Computed values

Crystal  Symmetry  System  Method  Remark  Result  observed
Ag$_{2}$FFeO$_{2}$  C2/m, no. 12  -  PBE+U  -  volume 12.9 Å^3/atom  -
LuO$_{7}$Si$_{2}$Y  C2, no. 5  -  SevenNet-0 (machine-learned potential)  -  K$_{0}$ 142 GPa  -
MoO$_{6}$W  C2/m, no. 12  -  GGA-PBEsol  -  volume 12.8 Å^3/atom  -
AlAsGa$_{2}$Sb$_{2}$  P3m1, no. 156  (0001)-plane biaxial strain: +0.5%  LDA  -  total energy per atom referenced to zero strain 0.539 meV/atom; mean in-plane stress (negative in compression) 0.652 GPa  -
delafossite CuO$_{2}$Sc  R-3m, no. 166  external pressure of 3 GPa  LDA  -  CBM effective mass 0.63 m_0  -
Br$_{6}$Mg$_{2}$Sn  -  2D slab, biaxial strain ε$_{∥}$ = +1.5%  HSE06@PBE  -  calculated band-gap energy 3.73 eV  -
O$_{6}$PbSrTi$_{2}$  Pmm2, no. 25  -  GGA-PBE  doubtful  CBM effective mass 0.95 m_0  -
Al$_{3}$In  Pm-3m, no. 221  (111)-plane biaxial strain: +0.75%  GGA-PBE  -  unit-cell edge length a 4.259 Å; crystallographic density D$_{x}$ 4.208 g/cm³; ⟨d$_{NN}$⟩ 2.994 Å; shortest center-to-vertex distance in the In coordination polyhedron 2.994 Å; maximum first-shell In–neighbour separation r$_{max}$ 3.029 Å; lattice strain Δd/d$_{0}$ of the (111) planes -1.002 %  -
ClY  R-3m, no. 166  -  r2SCAN+D3(BJ)  -  mean Fermi velocity ⟨v$_{F}$⟩ 0.958 10⁵ m/s  -
AlBGa$_{2}$N$_{4}$  Pmm2, no. 25  -  r2SCAN+D4  -  CBM effective mass 0.30 m_0  -
Ta2O5  I4/mmm  at 1.5 GPa  GGA-PBE  doubtful  m$_{h}$* (harmonic average over directions) 1.534 m_0  -
Rb2LiRhF6  P-3m1, #164  -  GGA-PBEsol  doubtful  CBM effective mass 5.33 m_0  -
Sn2SSe  R-3m  -1.5% biaxial strain in the (11-20) plane  GGA-PBEsol  -  lowest ω$_{opt}$(Γ) (< 0 if imaginary) 32.93 cm^-1  -
GaTlY  P-62m, no. 189  -  GGA-PBE  -  volume 24.3 Å^3/atom  -
O$_{6}$PbRu$_{2}$Sr  Pmma, no. 51  Pmma chemical order, 33% hetero-pairs  MACE-MPA-0 (machine-learned potential)  -  energy relative to the Imm2 ordering -10.44 meV/atom  -
NZr  Fm-3m, no. 225  external pressure of 9 GPa  GGA-PBEsol  without LO-TO splitting  highest Γ-point phonon frequency 531 cm^-1  -
GeO$_{4}$Sn  I-4m2, no. 119  -1.2% uniaxial strain parallel to [001]  r²SCAN  -  calculated E$_{g}$ (direct) 2.724 eV  -
Heusler AlRu$_{2}$Ta  Fm-3m, no. 225  constrained to the MoRu$_{2}$Al lattice  GGA-PBEsol  -  ⟨d$_{NN}$⟩ 2.622 Å; average of the 8 shortest interatomic distances from the Ta site 2.622 Å  -
ZnSiPSb  Pmm2  -  GGA-PBE  -  crystallographic density D$_{x}$ 4.351 g/cm³; ⟨d$_{NN}$⟩ 2.419 Å; unit-cell edge length a 3.942 Å; lattice parameter b 4.059 Å; c lattice constant 5.873 Å; average of the 4 shortest interatomic distances from the Si site 2.470 Å  -
AgCs$_{2}$F$_{4}$  I4/mmm, no. 139  -  MS2  doubtful: it includes the strain energy of another functional's geometry  E$_{form}$ -2.08 eV per atom  -
AlCr$_{4}$CuS$_{8}$  F-43m, no. 216  external pressure of 12 GPa  GGA-PBEsol  -  unit-cell edge length a 9.518 Å; crystallographic density D$_{x}$ 4.275 g/cm³; ⟨d$_{NN}$⟩ 2.215 Å; shortest center-to-vertex distance in the Al coordination polyhedron 2.201 Å; maximum first-shell Al–neighbour separation r$_{max}$ 2.201 Å; volumetric change -9.151 %  AlCr4CuS8 (cubic breathing pyrochlore (A-site ordered spinel), F-43m) at ambient pressure: a = 9.903 Å (25 K, powder XRD)
Ge$_{2}$SnTe$_{3}$  P-3m1, no. 164  (0001)-plane biaxial strain: +1%  GGA-PBE  -  volume 29.3 Å^3/atom  -
GeNdSi  Imma, no. 74  (001)-plane biaxial strain: -3%  PET-OMat-S (machine-learned potential)  doubtful: it relaxed to a cell whose proportions differ from the given one's by over 8%  total energy per atom referenced to zero strain 11.79 meV/atom; mean in-plane stress (negative in compression) -3.207 GPa  -
Zr2TiPdSi4  Pm  -  GGA-PBEsol  -  density of states within about 0.2 eV of the Fermi energy 0.392 states/eV per atom  -